{"compound": "orthorhombic SiCO4", "space_group": "C2221", "method": "PBE+D3", "average ε∞": 2.727, "n_avg (long-wavelength limit, mean over directions)": 1.651}
{"compound": "rhombohedral Al5P2As3", "space_group": "R3m", "system": "neutral As_P defect (site 1 of 2), 40-atom supercell", "method": "r²SCAN", "theoretical largest eigenvalue gap in the neighborhood of the Fermi level [eV]": 1.668, "theoretical occupied-unoccupied gap [eV]": 1.668}
{"compound": "trigonal In3P2Sb", "space_group": "P3m1", "system": "Te_Sb defect, substituted fraction x = 1/4", "method": "r²SCAN", "lattice constant a [angstrom]": 4.344, "c [angstrom]": 10.69, "avg. dopant–NN distance (4 neighbors) [angstrom]": 2.892, "relative change in volume per atom [%]": 1.234}
{"compound": "hexagonal WSiC2", "space_group": "P63mc", "system": "neutral W_Si defect, 32-atom supercell", "method": "RPBE", "electronic DOS in a window of about ±0.4 eV centered on the Fermi energy [states/eV per atom]": 0.401}
{"compound": "beta-MoB2", "space_group": "R-3m", "system": "neutral V_Mo defect, B-rich environment, 24 atoms per supercell", "method": "GGA-PBEsol", "defect formation enthalpy ΔHf [eV]": 2.31}
{"compound": "WTe2", "space_group": "Pmn21", "system": "sheet, 1 layer", "method": "LDA", "electronic DOS in a window of about ±0.2 eV centered on the Fermi energy [states/eV per atom]": 0.177}
{"compound": "trigonal Cd2SeTe", "space_group": "P3m1", "system": "S_Se defect (site 3 of 3), substituted fraction x = 1/9", "method": "SevenNet-0 (machine-learned potential)", "substitution energy E_sub [eV]": 0.06}
{"compound": "KMgP", "space_group": "P4/nmm", "system": "Ba substituting for K, 1 in 8", "method": "RPBE", "remark": "doubtful", "total spin magnetic moment of the cell [μB]": 0.019, "largest on-site spin moment [μB]": 0.001}
{"compound": "Ru2Ir", "system": "(0001) surface slab, film thickness ~13 Å, {111}-oriented with respect to the parent cubic axes, Ag in place of the outermost Ru", "method": "PW91", "electronic DOS in a window of about ±0.2 eV centered on the Fermi energy [states/eV per atom]": 0.758}
{"compound": "trigonal LiAg2 (0001)", "space_group": "P-3m1", "system": "film thickness 20.4 Å", "method": "PBE+D3", "surface energy [J m-2]": 1.05}
{"compound": "rhombohedral In4GaAs5", "space_group": "R3m", "method": "GGA-PBEsol", "remark": "without LO-TO splitting", "highest Γ-point phonon frequency [cm^-1]": 249, "expt.": "In0.8Ga0.2As (alloy, F-43m): highest zone-centre phonon 250 cm⁻¹ (far-infrared reflectivity)"}
{"compound": "monoclinic Ni2GeSi", "space_group": "P21/m", "system": "In_Si defect, substituted fraction x = 1/8", "method": "GGA-PBE", "remark": "doubtful: it includes the strain energy of another functional's geometry", "substitution energy E_sub [eV]": 1.14}